DFT results

SrLuCuTe₃ (Cmcm) by HSE06 hybrid DFT -> theoretical bandgap 1.3 eV
Cs₂LiAuI₄ (Cm) by a learned potential, on a structure that the potential relaxed and DFT didn't -> V_MLIP (MLIP-relaxed geometry, not DFT-relaxed) 39.16 Å^3/atom, MLIP formation energy (MLIP-relaxed structure, no DFT relaxation) -1.203 eV atom⁻¹, ML-potential decomposition energy (negative if stable, structure relaxed by the potential and not by DFT) 68 meV atom⁻¹
cubic cesium perchlorate by r2SCAN meta-GGA -> formation energy per atom -0.7 eV atom⁻¹; vs experiment: CsClO4 (Pnma): formation enthalpy -443.1 kJ/mol (298.15 K, evaluated thermochemical table)
inverse perovskite La₃SnN by r2SCAN+rVV10 -> magnetic moment per atom 0.0 μ_B/atom